Computed values

| Crystal | Space group | Case | expt. | Functional | Remark | Result |
|---|---|---|---|---|---|---|
| CmHCl2 | R3m | - | - | r2SCAN+rVV10 | - | calculated minimum direct band gap 3.51 eV |
| YBiO3 | Pnma | - | YBiO3 (defective fluorite-type cubic, Fm-3m): smallest direct gap = 3.6 eV (film, spectroscopic ellipsometry and optical transmission) | r²SCAN | - | calculated minimum direct band gap 3.35 eV; bandgap calculated with spin–orbit coupling (SOC) 2.95 eV |
| K2AgAs3Se6 | P21/c | - | - | r2SCAN+rVV10 | - | calculated minimum direct band gap 1.65 eV |
| Y3CoAlS7 | P63 | - | - | r²SCAN | - | calculated minimum direct band gap 0.68 eV |
| Ag3As0.25P0.75O4 | P-43n | randomly substituted solid solution | - | HSE06 | The cell didn't keep the structure that is given, since the atoms of one kind of site moved 0.28 Å together, so its values are those of a distorted form | calculated minimum direct band gap 2.02 eV |
| MgTi2(PO4)3 | R-3c | - | - | r²SCAN | - | calculated minimum direct band gap 0.24 eV |
| TaSe2 | Fmm2 | - | TaSe2 (phase not stated): band gap = 0 eV (a metal, no gap) | r2SCAN+rVV10 | - | calculated minimum direct band gap 0.28 eV; bandgap calculated with spin–orbit coupling (SOC) 0.00 eV |
| ordered Ge0.25Si0.75O2 | P3221 | - | - | r²SCAN | - | calculated minimum direct band gap 5.80 eV |
| Cs3Pr2PmS6 | C2/m | - | - | r2SCAN+rVV10 | 4f levels left out | calculated minimum direct band gap 2.64 eV |
| Tl2MnBr2Cl2 | C2/m | - | - | r2SCAN+U+rVV10 | - | calculated minimum direct band gap 3.30 eV; bandgap calculated with spin–orbit coupling (SOC) 2.89 eV |
| HfS3 | P21/m | - | band gap = 2.45 eV (monoclinic P2_1/m, single crystal, UV-VIS absorption); HfS3 (monoclinic ZrSe3-type, P21/m): smallest direct gap = 2.3 eV (nanostructure, UV-vis-NIR absorption) | r2SCAN+rVV10 | - | calculated minimum direct band gap 1.50 eV; bandgap calculated with spin–orbit coupling (SOC) 1.42 eV |
| monoclinic Y2O3 | - | - | Y2O3 (cubic, Ia-3): band gap = 5.6 eV | r²SCAN | - | calculated minimum direct band gap 4.77 eV |